DFT results

According to rVV10, a 2D sheet of CoSb2O3Br2 (P-1, no. 2) (2 layers) (remark: not the ground state) has a cleavage energy of 0.32 J/m². According to AM05, Y3PTe2 (10-10) (P-3m1, no. 164) (14.3 Å film) has a work function of 2.82 eV. According to LDA, the neutral Al_i defect in GaAlS3 (P1, no. 1) (30-atom cell) has a computed widest gap near the Fermi level of 0.536 eV and a computed gap between filled and empty levels of 0.000 eV. According to HISS, the As_Se defect in MgSe (P4_2/mnm, no. 136) (1 in 16) (remark: doubtful) has a computed widest gap near the Fermi level of 1.915 eV. Measurements on undoped MgSe (zincblende, F-43m) find a band gap of 4.0 eV. At the HSE06 level, Zr6PtPd (100) (I4/mmm, no. 139) (7.0 Å film) shows a work function of 3.77 eV. At the PBEsol level, L-Mg2NF (001) (5.0 Å film) shows an ionization potential of 3.96 eV. At the PBEsol level, CdPbO3 (0001) (R-3, no. 148) (10.0 Å film) shows a computed band gap of 0.61 eV. According to HSE06, Hf3RhPd2Al3 (10-10) (P-62m, no. 189) (12.4 Å film) has a computed band gap of 0.00 eV. According to HISS, the (001) surface of Co2SnGe (P21/c) (8.1 Å film) has a density of states within about 0.2 eV of the Fermi level of 0.337 states/eV per atom. At the r²SCAN level, Ta (Im-3m, no. 229) shows a lattice constant a of 3.305 Å. When it is measured, a = 3.31 Å (bcc). At the PBEsol level, the (110) surface of ScAgCuIn (F-43m) (9.2 Å film) shows a density of states within about 0.2 eV of the Fermi level of 0.587 states/eV per atom. At the GW (G0W0 from r²SCAN) level, a neutral S vacancy in Ga2SSe2 (Cm) (30-atom cell) (remark: doubtful) shows a computed widest gap near the Fermi level of 0.837 eV. At the r²SCAN level, In substituting for Si in CaRhSi (P4/nmm) (1 in 8) shows a lattice constant a of 4.154 Å, a lattice constant c of 6.992 Å, a mean distance from the doped site to its 4 nearest neighbours of 2.693 Å and a change in volume per atom of 2.958 %. According to r²SCAN, MoPd4 (10-11) (R-3m, no. 166) (7.1 Å film) has a work function of 4.78 eV. At the PBEsol+D3(BJ) level, Bi3Sb3O3AsS5 (Cm, no. 8) (far pair) (remark: doubtful: it includes the strain energy of another functional's geometry) shows an interaction energy of the pair (negative for attraction) of 1.129 eV. According to N12, V2CrCo (110) (P4/mmm, no. 123) (4.1 Å film) has a computed band gap of 0.00 eV. At the r²SCAN+rVV10 level, I substituting for Te (next to 3 Ge and 3 Sb) in GeSb2Se2Te2 (Cm) (1 in 12) shows a lattice constant a of 7.172 Å, a lattice constant b of 4.161 Å, a lattice constant c of 27.13 Å, a mean distance from the doped site to its 6 nearest neighbours of 3.274 Å and a change in volume per atom of 1.115 %. At the vdW-DF-C09 level, KRb2Ag3O6 (P2/m, no. 10) (remark: doubtful) shows a hole mass (harmonic mean over directions) of 1.617 m_e. At the r²SCAN level, PdPtAs4 (001) (P2_1/c, no. 14) (12.0 Å film) shows a mean distance to the nearest neighbour of 2.436 Å, a distance between the film's outermost nuclei of 10.31 Å and a shortest distance between two atoms of 2.413 Å. According to r²SCAN, the Ti_V defect in Sc3VRu4 (R-3m, no. 166) (1 in 4) has a lattice constant a of 4.443 Å, a lattice constant c of 21.78 Å, a mean distance from the doped site to its 8 nearest neighbours of 2.704 Å and a change in volume per atom of 0.491 %. At the HSE06 level, ordered TaW1.5Mo1.5 (Pmm2, no. 25) shows a density of states within about 0.4 eV of the Fermi level of 0.370 states/eV per atom. According to PBEsol, the Cd_Bi defect in BiInS3 (Pnma, no. 62) (1 in 8) has a substitution energy of 1.18 eV. At the PBEsol level, Sr5Sn2 (001) (C2/c, no. 15) (8.4 Å film) shows a surface energy of 0.61 J/m². According to LDA, gamma-CuTi-type TiAg (101) (13.5 Å film) (remark: doubtful) has a density of states within about 0.2 eV of the Fermi level of 0.830 states/eV per atom. According to PBEsol+D3(BJ), the (001) surface of KBH4 (P42/nmc) (6.5 Å film) has an electron affinity of 0.78 eV. At the HSE06 level, Ca4LaB3O10 (Cm, no. 8) shows a lattice constant a of 8.156 Å, a lattice constant b of 16.08 Å, a lattice constant c of 3.633 Å and a β of the conventional cell of 101.5 °. Measurements on it find a = 8.168, b = 16.081, c = 3.63 Å (X-ray diffraction, on the paper's own axes). At the LDA level, Au3Ag2In2 (C2/m, no. 12) shows a density of states within about 0.2 eV of the Fermi level of 0.313 states/eV per atom. At the PBEsol level, Cr3B2 (101) (P4/mbm, no. 127) (5.1 Å film) (remark: doubtful) shows a net moment of 0.09 μB per atom. According to PBEsol, BaZn2Bi2 (P-3m1, no. 164) has a lowest optical phonon at the zone centre (negative if imaginary) of 25.39 cm⁻¹. According to HSE06, Rb2CuAuBr6 (I4/mmm, no. 139) has a volume of 33.4 Å³ per atom. According to PBEsol, CsKSe (P4/nmm, no. 129) has a bulk modulus of 16 GPa. According to r²SCAN+SOC, TaMo7Ga4C4 (Aem2, no. 39) (far pair) (remark: doubtful: it includes the strain energy of another functional's geometry) has an interaction energy of the pair (negative for attraction) of 0.012 eV.